Computed values

AuPb (P6_3/mmc), using the AuSn cell parameters | WC | D(E) averaged from about 0.2 eV below to about 0.2 eV above EF 0.301 states/eV per atom | average Fermi velocity 12.79 10⁵ m/s
Ti3Ni2Al (P4/mmm) | LDA (VWN) | D(E) averaged from about 0.2 eV below to about 0.2 eV above EF 1.108 states/eV per atom
Al4GaN4As (I-4m2), under uniaxial strain of +3% in the [001] direction | PBEsol | D(E) averaged from about 0.2 eV below to about 0.2 eV above EF 0.143 states/eV per atom | strain energy 3.681 meV/atom | uniaxial normal stress (compression negative) 3.237 GPa
Mn2Al (I4/mmm), biaxially strained by -0.5% in the (110) plane | r2SCAN | D(E) averaged from about 0.2 eV below to about 0.2 eV above EF 0.917 states/eV per atom | average Fermi velocity 2.280 10⁵ m/s | strain energy 0.804 meV/atom | mean in-plane normal stress in the tension-positive convention -2.373 GPa
Ni7CuN2 (P4/mmm) | r2SCAN | D(E) averaged from about 0.2 eV below to about 0.2 eV above EF 0.941 states/eV per atom | degree of spin polarisation around EF -60.83 % | largest local magnetic moment (spin contribution) 1.056 μB
W2GaC (P6_3/mmc), using the Cr2GaC cell parameters | LDA | D(E) averaged from about 0.2 eV below to about 0.2 eV above EF 0.459 states/eV per atom
Sc3S (R-3c) | r2SCAN (remark: doubtful: the average over energy may be far from the value at the Fermi level itself, and can even change the other way) | D(E) averaged from about 0.2 eV below to about 0.2 eV above EF 1.125 states/eV per atom
L12 Fe3Ge, uniaxial [001] strain of +2%, laterally clamped | LDA | D(E) averaged from about 0.2 eV below to about 0.2 eV above EF 1.059 states/eV per atom | average Fermi velocity 1.918 10⁵ m/s | degree of spin polarisation around EF -47.60 % | largest local magnetic moment (spin contribution) 1.948 μB | MCA energy (positive for easy-axis anisotropy) 0.029 meV/atom | uniaxial magnetocrystalline anisotropy constant Ku (positive for easy axis) 0.410 MJ/m³ [measured: unstrained Fe3Ge (Pm-3m): ordered moment = 2.2 μB (for Fe, by magnetisation measurements)]
Co2In3Ni2 (R3m) | r2SCAN | D(E) averaged from about 0.2 eV below to about 0.2 eV above EF 0.707 states/eV per atom | degree of spin polarisation around EF -47.05 % | largest local magnetic moment (spin contribution) 1.948 μB
Au3Sn (Pmmn) | r2SCAN | D(E) averaged from about 0.2 eV below to about 0.2 eV above EF 0.235 states/eV per atom
Ti6AgIn (Pm-3), at 1.5 GPa | AM05 (remark: doubtful: the average over energy may be far from the value at the Fermi level itself, and can even change the other way) | D(E) averaged from about 0.2 eV below to about 0.2 eV above EF 1.029 states/eV per atom
Hf2TiW3C2 (P3m1), +2.25% (0001) biaxial strain, out-of-plane dimension fixed | PBEsol | D(E) averaged from about 0.2 eV below to about 0.2 eV above EF 0.996 states/eV per atom | strain energy 20.12 meV/atom | mean in-plane normal stress in the tension-positive convention 9.656 GPa
Co2AuSn4 (R-3m) | r2SCAN | D(E) averaged from about 0.2 eV below to about 0.2 eV above EF 0.483 states/eV per atom
Pt3Cu2 (R-3m), at 20 GPa | PBEsol | D(E) averaged from about 0.2 eV below to about 0.2 eV above EF 0.758 states/eV per atom
La4IrSeS2 (P2/m), under uniaxial strain of -1.2% in the [001] direction | r2SCAN | D(E) averaged from about 0.2 eV below to about 0.2 eV above EF 0.733 states/eV per atom | strain energy 1.013 meV/atom | uniaxial normal stress (compression negative) -0.938 GPa
RuCuAl3 (I4mm), [110]–[001] shear strain: +6.75% | r2SCAN-L | D(E) averaged from about 0.2 eV below to about 0.2 eV above EF 0.266 states/eV per atom | strain energy 20.75 meV/atom | shear stress τ 7.327 GPa